Simulation summary

Calculations on ordered SnS₀.₂Se₀.₄Te₀.₄ (space group R3m, No. 160) with B3PW91 (remark: doubtful: the cells may differ in a second way, such as a distortion that only some of them made, so their differences needn't come from the stated change) yield a calculated minimum direct band gap of 0.655 eV. Calculations on SnWMoSe₆ (space group Cm, No. 8) with rVV10 (remark: without LO-TO splitting) yield a highest Γ-point phonon frequency of 280 cm-1. In the lab, NiV2O6 (P-1) shows a volume of 10.88 Å³/atom (diffraction). With DFT-r2SCAN, we obtain for NiV2O6 (space group C2/m) (remark: doubtful: it relaxed to a cell whose proportions differ from the given one's by over 8%) a V/N of 12.8 Å3/atom. With DFT-r2SCAN, we obtain for NbV₃Ni₈ (space group Immm, No. 71) (remark: without LO-TO splitting) a highest Γ-point phonon frequency of 288 cm-1.